Simulation summary

According to sX-LDA, neutral antisite selenium on the tellurium sublattice in ordered GeSe0.75Te0.25 (Pm) (32-atom simulation cell) has a computed largest energy gap near the Fermi level of 1.050 eV and a computed energy separation between the highest filled and lowest empty states of 1.050 eV.
At the PBE0 level, Mg3MnN3 (P-3) shows a computed largest energy gap near the Fermi level of 2.529 eV, a computed energy separation between the highest filled and lowest empty states of 2.529 eV and a largest single-site spin moment (m_max) of 1.800 Bohr magnetons.
According to HSE06, magnesium disulfate (P-1) has a computed largest energy gap near the Fermi level of 7.939 eV and a computed energy separation between the highest filled and lowest empty states of 7.939 eV.
According to HSEsol, neutral antisite gallium on the hafnium sublattice in RbGaHf2O6 (P4/mmm) (30-atom simulation cell) has a computed largest energy gap near the Fermi level of 2.302 eV, a computed energy separation between the highest filled and lowest empty states of 0.319 eV, a net spin magnetisation per cell of 1 Bohr magnetons and a largest single-site spin moment (m_max) of 0.358 Bohr magnetons.
At the r2SCAN+rVV10 level, chlorine substituting for oxygen (site 5 of 5) in MgSn2O5 (Cmc21) (10% Cl doping) shows a computed largest energy gap near the Fermi level of 1.413 eV and a computed energy separation between the highest filled and lowest empty states of 0.000 eV.
At the HSE06 level, iron substituting for gallium in TlSe-type In0.5Ga0.5Te (I4/mcm) (1-in-8 replacement) (remark: doubtful) shows a computed largest energy gap near the Fermi level of 0.723 eV, a computed energy separation between the highest filled and lowest empty states of 0.376 eV and a net spin magnetisation per cell of 3 Bohr magnetons.
According to HSE06, Cr3GaHfSe8 (R3m) has a computed largest energy gap near the Fermi level of 0.604 eV, a computed energy separation between the highest filled and lowest empty states of 0.604 eV and a largest single-site spin moment (m_max) of 3.118 Bohr magnetons.
At the LDA level, a neutral missing zinc atom in MgCdZnSe3 (Cm) (36-atom simulation cell) (remark: doubtful: the moment doesn't fit the electron count, so bands are partly filled on this k-mesh) shows a computed largest energy gap near the Fermi level of 1.058 eV and a computed energy separation between the highest filled and lowest empty states of 0.000 eV.
According to GW (G0W0@r2SCAN), yttrium substituting for scandium (site 1 of 2) in MgSc2GeO6 (R3) (1-in-14 replacement) has a computed largest energy gap near the Fermi level of 6.870 eV and a computed energy separation between the highest filled and lowest empty states of 6.870 eV.
At the revM06 level, beta-selenious anhydride shows a computed largest energy gap near the Fermi level of 7.264 eV and a computed energy separation between the highest filled and lowest empty states of 7.264 eV.
According to GFN1-xTB (tight binding), hafnium substituting for molybdenum in 2H-moly disulfide (P63/mmc) (25% Hf doping) (remark: doubtful: it relaxed to a cell whose proportions differ from the given one's by over 8%) has a computed largest energy gap near the Fermi level of 0.544 eV and a computed energy separation between the highest filled and lowest empty states of 0.544 eV.
According to HSE06, molybdenum substituting for vanadium in SrAgVO4 (P21/m) (1-in-4 replacement) (remark: doubtful: it relaxed to a cell whose proportions differ from the given one's by over 8%) has a computed largest energy gap near the Fermi level of 2.573 eV, a computed energy separation between the highest filled and lowest empty states of 1.282 eV, a net spin magnetisation per cell of 1 Bohr magnetons and a largest single-site spin moment (m_max) of 0.487 Bohr magnetons.
At the r²SCAN level, tin substituting for vanadium in high-pressure δ-divanadium pentoxide (1-in-12 replacement) shows a computed largest energy gap near the Fermi level of 1.813 eV and a computed energy separation between the highest filled and lowest empty states of 0.000 eV. In the lab, undoped V2O5 (orthorhombic layered (Pmmn)) shows an optical gap of 2.3 eV (single crystal, 300 K, transmission EELS).
According to MS0, CsH2SI (P21/m) has a computed largest energy gap near the Fermi level of 4.387 eV and a computed energy separation between the highest filled and lowest empty states of 4.387 eV.
At the r²SCAN level, nitrogen substituting for oxygen (site 2 of 2) in TaV2MoO6 (P1) (1-in-18 replacement) (remark: doubtful) shows a computed largest energy gap near the Fermi level of 0.624 eV and a computed energy separation between the highest filled and lowest empty states of 0.207 eV.
According to HISS+SOC, neutral antisite selenium on the lead sublattice (site 2 of 5) in Pb5Sn3SSe7 (Pm) (32-atom simulation cell) (remark: doubtful: the k-points may have missed a band edge, or a crossing of bands) has a computed largest energy gap near the Fermi level of 0.309 eV and a computed energy separation between the highest filled and lowest empty states of 0.309 eV.
According to HISS, InGaPSb (I212121) has a computed largest energy gap near the Fermi level of 1.471 eV and a computed energy separation between the highest filled and lowest empty states of 1.471 eV.
At the HSE06 level, Mg substituting for Li in LiMnO4 (Cmcm) (1 in 8) shows a computed largest energy gap near the Fermi level of 2.411 eV and a computed energy separation between the highest filled and lowest empty states of 0.000 eV.
At the r²SCAN level, La3NTe3 (C2/m) shows a computed largest energy gap near the Fermi level of 1.486 eV and a computed energy separation between the highest filled and lowest empty states of 1.486 eV.
At the HSE06 level, a neutral missing sulfur atom (4-fold site) in NaCdSbS3 (C2/c) (24-atom simulation cell) shows a computed largest energy gap near the Fermi level of 1.673 eV and a computed energy separation between the highest filled and lowest empty states of 1.673 eV.
According to GW (G0W0@r2SCAN), zirconium substituting for lanthanum (site 1 of 2) in La2TaNbO8 (P2) (1-in-4 replacement) has a computed largest energy gap near the Fermi level of 3.079 eV and a computed energy separation between the highest filled and lowest empty states of 1.627 eV.
At the HSE06+D3(BJ) level, neutral antisite phosphorus on the sulfur sublattice in CaPS3 (R-3) (40-atom simulation cell) shows a computed largest energy gap near the Fermi level of 1.712 eV, a computed energy separation between the highest filled and lowest empty states of 1.371 eV, a net spin magnetisation per cell of 1 Bohr magnetons and a largest single-site spin moment (m_max) of 0.363 Bohr magnetons.
At the optB86b-vdW level, Ni substituting for Zr in ZrO2 (P42/nmc) (1 in 8) shows a computed largest energy gap near the Fermi level of 2.623 eV and a computed energy separation between the highest filled and lowest empty states of 0.000 eV. Measurements on undoped ZrO2 (tetragonal, P42/nmc) find a band gap of 5.8 eV.
At the HSE06 level, Sc substituting for Gd in M-type GdTaO4 (C2/c) (1 in 4) shows a computed largest energy gap near the Fermi level of 5.524 eV, a computed energy separation between the highest filled and lowest empty states of 5.524 eV, a net spin magnetisation per cell of 21 Bohr magnetons and a largest single-site spin moment (m_max) of 6.936 Bohr magnetons.
According to PBE0@PBE, Zr substituting for Hf (next to 6 Se) in Hf2SSe3 (P3m1) (1 in 8) has a computed largest energy gap near the Fermi level of 1.892 eV and a computed energy separation between the highest filled and lowest empty states of 1.892 eV. Experiment gives undoped Hf2SSe3 (alloy, P-3m1) a band gap of 1.35 eV (300 K, optical absorption edge).
At the DD-r2SCANH level, chlorine substituting for nitrogen (site 1 of 2) in wurtzite-derived beryllium silicon nitride (12.5% Cl doping) shows a computed largest energy gap near the Fermi level of 3.330 eV and a computed energy separation between the highest filled and lowest empty states of 3.330 eV.
According to HSEsol, RbAgSiF6 (P312) has a computed largest energy gap near the Fermi level of 5.298 eV and a computed energy separation between the highest filled and lowest empty states of 5.298 eV.
At the GGA-PBEsol level, Ba10Sr5O14Br (C2) shows a computed largest energy gap near the Fermi level of 2.103 eV and a computed energy separation between the highest filled and lowest empty states of 0.000 eV.
At the HSE12 level, a neutral missing sulfur atom (site 2 of 6) in CdZn5S6 (Cm) (24-atom simulation cell) shows a computed largest energy gap near the Fermi level of 2.752 eV and a computed energy separation between the highest filled and lowest empty states of 2.752 eV.
At the GGA-PBEsol level, SrPS3 (P21/c) shows a computed largest energy gap near the Fermi level of 2.983 eV and a computed energy separation between the highest filled and lowest empty states of 2.983 eV.
At the r2SCANh level, indium substituting for lead (site 1 of 6) in Pb6SSe2Te3 (P3m1) (1-in-18 replacement) (remark: doubtful) shows a computed largest energy gap near the Fermi level of 0.364 eV.
At the M11 level, neutral antisite arsenic on the antimony sublattice (next to 4 In) in In2Al2AsSb3 (P-4m2) (32-atom simulation cell) shows a computed largest energy gap near the Fermi level of 4.477 eV and a computed energy separation between the highest filled and lowest empty states of 4.477 eV.